formula & space group & functional & result & measured \\
\hline
NiSe & R3m & optB86b-vdW & D(E) averaged from about 0.2 eV below to about 0.2 eV above EF 0.549 states/eV per atom & - \\
NaCl-type yttrium monosulfide & - & r²SCAN & D(E) averaged from about 0.2 eV below to about 0.2 eV above EF 0.445 states/eV per atom; Fermi-surface average of vF 8.948 10⁵ m/s; arithmetic mean of the Voigt and Reuss shear moduli 47.74 GPa; polycrystalline Young's modulus (Hill) 123.6 GPa; second-order elastic constant C11 241.0 GPa; second-order elastic constant C12 29.54 GPa & shear modulus 48.88 GPa (single crystal, isotropic average of ultrasonic single-crystal elastic constants), Young's modulus 125.5 GPa (single crystal, isotropic average of ultrasonic single-crystal elastic constants), C11 250 GPa, C12 20 GPa \\